First-principles data

[PBE+D3(BJ)] W2TiReS8 (P3m1), uniaxial [11-20] strain of +1% (remark: doubtful): mean density of states in a window of roughly ±0.4 eV centred on E_F = 0.296 states/eV per atom, spin polarization ratio near the Fermi energy = 12.58 %, largest single-site spin moment (m_max) = 0.315 Bohr magnetons
[PBEsol] HfZr2VO8 (Amm2): mean density of states in a window of roughly ±0.4 eV centred on E_F = 0.180 states/eV per atom, spin polarization ratio near the Fermi energy = 99.71 %, largest single-site spin moment (m_max) = 1.020 Bohr magnetons
[PBEsol] NiRu3Si8 (Pm-3m): mean density of states in a window of roughly ±0.4 eV centred on E_F = 0.472 states/eV per atom
[LAK] MnNi3Al2 (I4/mmm), I4/mmm atomic arrangement with 67% mixed pairs: mean density of states in a window of roughly ±0.4 eV centred on E_F = 0.519 states/eV per atom, spin polarization ratio near the Fermi energy = -38.92 %, largest single-site spin moment (m_max) = 3.777 Bohr magnetons
[PBEsol+D3(BJ)] In2PI (P3m1): mean density of states in a window of roughly ±0.4 eV centred on E_F = 0.203 states/eV per atom
[PBEsol] Ag9InSn2 (P-6m2), ε_biax = +1.2% in the (11-20) plane: mean density of states in a window of roughly ±0.4 eV centred on E_F = 0.313 states/eV per atom
[PBE] hexagonal CuSe, ε_biax = +3% in the (0001) plane: mean density of states in a window of roughly ±0.4 eV centred on E_F = 0.429 states/eV per atom, strain energy E_s = 18.36 meV/atom, mean in-plane normal stress in the tension-positive convention = 4.524 GPa
[vdW-DF2] L12 Fe3Ga (Pm-3m), magnetic moments reversed on every other (111) plane: mean density of states in a window of roughly ±0.4 eV centred on E_F = 1.080 states/eV per atom, largest single-site spin moment (m_max) = 1.794 Bohr magnetons; vs measured: Fe3Ga (Fm-3m): ordered moment = 1.7 μB (for Fe)
[LDA] Mo3ReS7Te (Cm): mean density of states in a window of roughly ±0.4 eV centred on E_F = 0.231 states/eV per atom
[r2SCAN] Ta2Nb3TiC6 (Pm), uniaxial [010] strain of -2.4%: mean density of states in a window of roughly ±0.4 eV centred on E_F = 0.322 states/eV per atom, strain energy E_s = 11.26 meV/atom, applied uniaxial stress (σ > 0 for tension) = -13.35 GPa
[r2SCAN] ZrNb4VN6 (P3m1), at p = 12 GPa: mean density of states in a window of roughly ±0.4 eV centred on E_F = 0.490 states/eV per atom
[PBE] Pd4Cu5Sn3 (P3m1): mean density of states in a window of roughly ±0.4 eV centred on E_F = 0.357 states/eV per atom
[SCAN] SnSi5C2Ge4 (Cm), uniaxial [100] strain of +0.8%: mean density of states in a window of roughly ±0.4 eV centred on E_F = 0.046 states/eV per atom, strain energy E_s = 0.505 meV/atom, applied uniaxial stress (σ > 0 for tension) = 1.201 GPa
[r2SCAN+D3(BJ)-ATM] NbWTi2O8 (Cm): mean density of states in a window of roughly ±0.4 eV centred on E_F = 0.145 states/eV per atom
[PBEsol] Mn3Co2NiSi6 (Cmmm), keeping the Mn3Co2NiGe6 lattice: mean density of states in a window of roughly ±0.4 eV centred on E_F = 0.648 states/eV per atom, spin polarization ratio near the Fermi energy = 20.73 %, largest single-site spin moment (m_max) = 1.663 Bohr magnetons
[PBE] HfTi2Ta3N6 (Pmm2), uniaxial [001] strain of -1.5%: mean density of states in a window of roughly ±0.4 eV centred on E_F = 0.417 states/eV per atom, strain energy E_s = 2.399 meV/atom, applied uniaxial stress (σ > 0 for tension) = -4.729 GPa